| Compound | Symmetry | measured | Method | Result |
|---|---|---|---|---|
| tetragonal PrH2F | I4/mmm | - | DFT-r2SCAN | heat of formation -1.74 eV/atom |
| monoclinic CsNaZnTe2 | C2/c | - | r²SCAN+rVV10 | hot-electron cooling rate via polar phonon emission 0.719 eV/ps; eff. mass of a hot conduction-band electron 0.244 m_0; hot-hole cooling rate due to polar phonons 1.845 eV/ps; hot-hole mass 1.332 m_0; 1/ε_∞ − 1/ε_0 entering the cooling rate 0.1034 |
| trigonal Th2PON | P3m1 | - | DFT-r2SCAN | magnetic moment per atom 0.00 μB per atom |
| tetragonal Sc2Co2In | P4/mbm | - | DFT-r2SCAN | heat of formation -0.29 eV/atom |
| ThOs2Si2 | I4/mmm | - | DFT-r2SCAN | magnetic moment per atom 0.00 μB per atom |
| rhombohedral FrLaO2 | R-3m | - | DFT-HSE06 | calculated lowest direct bandgap 3.84 eV |
| IBrCl2 | P-1 | - | DFT-r2SCAN | V_zz(I) -171.31 10²¹ V/m²; η_Q(I) 0.03; ¹²⁷I NQR frequency ν_2 (±3/2 ↔ ±5/2) 854.8 MHz |
| orthorhombic In5Sb | Cmmm | - | a learned potential, harmonic, on a structure that the potential relaxed and DFT didn't | wavenumber of the lowest-lying q = 0 optical phonon computed with an ML potential (negative for an unstable mode) 14 cm-1; ω_max(Γ) (MLIP, no LO-TO splitting) 108 cm-1; minimum phonon frequency over cell-doubling q-points with a machine-learned interatomic potential (negative values denote imaginary frequencies) -25 cm-1; frequency of the most unstable phonon mode with a machine-learned interatomic potential (negative, or 0 if all modes are stable) -25 cm-1; highest phonon wavenumber calculated with a machine-learning force field 115 cm-1 |
| tetragonal PdPtGa4 | P4/mmm | - | r²SCAN, for the best-conducting or the mean polarisation | first plasmon energy E_p (best-conducting or mean polarisation) 14.80 eV |
| orthorhombic K2Te2 | Immm | - | r²SCAN+rVV10 | ρ_calc 3.21 g cm⁻³; energy relative to competing phases 58 meV/atom; cohesion energy 2.67 eV/atom |
| orthorhombic MgCdO2 | Pna21 | - | DFT-r2SCAN | hole effective mass in the heaviest direction 8.76 m_0; VB1–VB2 splitting at the VBM 0.01 eV; minimum energy separation to the next conduction band for states near the CBM 3.34 eV; minimum VB1–VB2 splitting over states near the VBM 0.00 eV |
| trigonal YAgSe2 | P-3m1 | - | r²SCAN+rVV10 | lowest optical phonon frequency 47 cm-1; highest zone-centre phonon wavenumber with the longitudinal-optical (LO) correction 241 cm-1; ν(Ag) for oscillation in unison with its own images 62 cm-1 |
| rhombohedral Li2Ca2(CO3)3 | R3 | - | DFT-r2SCAN | ρ_calc 2.53 g cm⁻³; energy relative to competing phases 34 meV/atom; cohesion energy 5.73 eV/atom |
| trigonal SrAlSiH | P3m1 | - | DFT-r2SCAN | ρ_calc 3.12 g cm⁻³; energy relative to competing phases -54 meV/atom; cohesion energy 3.62 eV/atom |
| tetragonal KCu8Se8 | I4/mmm | - | r²SCAN+rVV10 | ρ_calc 5.90 g cm⁻³; cohesion energy 3.54 eV/atom; density of states at the Fermi level 0.64 per eV per atom |
| pyrite-type OsS2 | - | formation enthalpy = -147 kJ/mol | DFT-HSE06 | heat of formation -0.54 eV/atom |